crystal  space group  theory  result  measured
tetragonal Mg14InSn  P4/mmm  r2SCAN  5s-projected local density of states at the Fermi level per eV per indium atom 0.052; 5p-projected local density of states at the Fermi level per eV per indium atom 0.51; 5s-projected local density of states at the Fermi level per eV per tin atom 0.030; 5p-projected local density of states at the Fermi level per eV per tin atom 0.48  -
rhombohedral Ni3Cr2Sb(PO4)6  R3  r2SCAN+U  ωp 0.38 eV; root-mean-square Fermi velocity 0.58 ×10⁵ m/s; ρλ 231 ×10⁻¹⁶ Ω m²; plasma frequency along the direction where it is lowest 0.33 eV; maximum plasma frequency 0.41 eV; resistivity–mean free path product along the best axis 221 ×10⁻¹⁶ Ω m²  -
MnGaPaO5  C2/c  r2SCAN+U  electron density-of-states effective mass 31 m₀; effective density of states for electrons at T = 300 K 4.4e+21 cm^-3; separation between the lowest conduction band and the next one of the same spin 0.00 eV; effective mass (holes) 3.1 m₀; hole DOS mass mdh 4.1 m₀; effective valence band density of states (300 K) 2.1e+20 cm^-3  -
tetragonal Y2RhPd3Ga4  P-4m2  r2SCAN  resistivity × MFP, worst axis 19.3 ×10⁻¹⁶ Ω m²  -
tetragonal In4GeSb2Po  I-42m  r2SCAN+rVV10  magnitude of CQ(Ge) 4.04 MHz; highest NQR transition frequency for Ge 0.674 MHz; electric field gradient (EFG) Vzz at antimony nuclei 0.57 ×10²¹ V/m²; η of the EFG at Sb 0.00; magnitude of CQ(Sb) 7.50 MHz; highest NQR transition frequency for Sb 2.25 MHz  -
monoclinic Rb3Tm2PuS6  C2/m  r2SCAN+rVV10  net moment of the non-4f electrons 5 μB per formula unit; magnetization μ₀M without 4f moments 0.18 T  -
tetragonal Ti10NiSb5  I422  r2SCAN  N(EF) including spin-orbit coupling 0.69 per eV per atom  -
monoclinic CaPtP2  P2/m  r2SCAN  wavelength of the dip in R(λ) 480 nm; dip reflectance 38 %  -
monoclinic C5H10N2O  Cc  r2SCAN+rVV10 shifted to the HSE06 gap  long-wavelength refractive index 1.62; ε∞ 2.61; index of refraction n for 589 nm light 1.64; long-wavelength Δn 0.155; 589 nm birefringence 0.166; Abbe number (νd) 40  -
BaMgP2O7  P21/c  HSE06  computed Eg (direct) 7.29 eV; computed band-gap energy (incl. SOC) 7.29 eV  -
monoclinic ScVO2(SeO3)2  P21/c  r2SCAN  volume 14.7 Å³ per atom  volume = 13.42 Å³/atom (298 K, diffraction)
orthorhombic Cs2RhVS4  Fddd  r2SCAN+rVV10  largest on-site spin moment (sphere-integrated) 0.99 μB  -
BaAu12  I4/mmm  r2SCAN  interband ε2 averaged over 800–2500 nm 45  -
Mn2FeGe5  P-4n2  r2SCAN  average partial charge on manganese by Bader partitioning 0.41 e; average partial charge on iron by Bader partitioning 0.17 e; average partial charge on germanium by Bader partitioning -0.20 e  -
HfTi2Si2  P4/mbm  r2SCAN  interband ε2 averaged over 800–2500 nm 27  -
tetragonal Y2HfIr4Ge3  P-4m2  r2SCAN  nearest-neighbour bond length d(Ir–Ge) 2.44 angstrom; nearest-neighbour bond length d(Hf–Ir) 2.63 angstrom; nearest-neighbour bond length d(Y–Ge) 3.11 angstrom  -
rhombohedral SrZrSb2  R3m  r2SCAN+rVV10  electric field gradient (EFG) Vzz at strontium nuclei -4.40 ×10²¹ V/m²; η of the EFG at Sr 0.00; magnitude of CQ(Sr) 32.4 MHz; highest NQR transition frequency for Sr 5.41 MHz; electric field gradient (EFG) Vzz at zirconium nuclei -3.56 ×10²¹ V/m²; η of the EFG at Zr 0.00  -
monoclinic Sr3Ce2ThP6  C2/m  r2SCAN+rVV10  hole eff. mass (a direction) 0.94 m₀; hole effective mass along [010] 0.94 m₀; hole effective mass mh* normal to the (001) plane 1.4 m₀  -
LaMgNi2Zn2  P-3m1  r2SCAN  resistivity × MFP, worst axis 29.7 ×10⁻¹⁶ Ω m²  -
Ru5Ir  Cm  r2SCAN  Re εr at 633 nm wavelength 9.2; imaginary permittivity ε″ at 633 nm 53  -
KBa2CeF8  I-4m2  r2SCAN+U  occupation n_4f per Ce atom 1.2; mean energy of the filled cerium 4f states measured from the valence band edge -0.37 eV; occupation n_2p per F atom 5.6; mean energy of the filled fluorine 2p states measured from the valence band edge -5.07 eV  -
YPt3Sb  I4mm  r2SCAN  interband ε2 averaged over 800–2500 nm 27  -
cubic Ba2MnScO6  Fm-3m  r2SCAN+U  highest NQR transition frequency for O 0.829 MHz  -
triclinic HgAsP  P-1  r2SCAN+rVV10  Im ε_inter at ħω = 0.5 eV 38; Im ε_inter at ħω = 0.75 eV 19; Im ε_inter at ħω = 1 eV 12; Im ε_inter at ħω = 1.25 eV 9.0; Im ε_inter at ħω = 1.5 eV 10; Im ε_inter at ħω = 2 eV 12  -
tetragonal Nb2IrSi2  P4/mbm  r2SCAN  Im ε_inter at ħω = 0.5 eV 44; Im ε_inter at ħω = 0.75 eV 37; Im ε_inter at ħω = 1 eV 30; Im ε_inter at ħω = 1.25 eV 14; Im ε_inter at ħω = 1.5 eV 17; Im ε_inter at ħω = 2 eV 21  -
monoclinic Ni2MnTe6  C2/m  r2SCAN+rVV10  average partial charge on nickel by Bader partitioning 0.09 e; average partial charge on manganese by Bader partitioning 0.84 e; average partial charge on tellurium by Bader partitioning -0.17 e  -
tetragonal LaZrTiIr2  I-4m2  r2SCAN  occupation n_3d per Ti atom 2.8; occupied Ti 3d band center relative to the Fermi level -1.95 eV; occupation n_5d per Ir atom 8.0; occupied Ir 5d band center relative to the Fermi level -3.11 eV  -
BaSc2Sb2O  P4/mmm  HSE06  computed band gap 0.00 eV  -
monoclinic BaMn2Fe4O11  Cc  r2SCAN+U  elastic constant C11 339 GPa; elastic constant C12 134 GPa; elastic constant C13 113 GPa; elastic constant C22 344 GPa; elastic constant C23 106 GPa; elastic constant C33 193 GPa  -
monoclinic Zn2CoCl6  C2/c  HSE06  size of the largest magnetic moment inside any cobalt atomic sphere 2.62 μB  -
BaNdNpO6  P-31c  r2SCAN  energy separation ΔE to the next valence band 0.06 eV  -
monoclinic Ba2TcF8  C2/m  r2SCAN  local magnetic moment on Tc 1.70 μB  -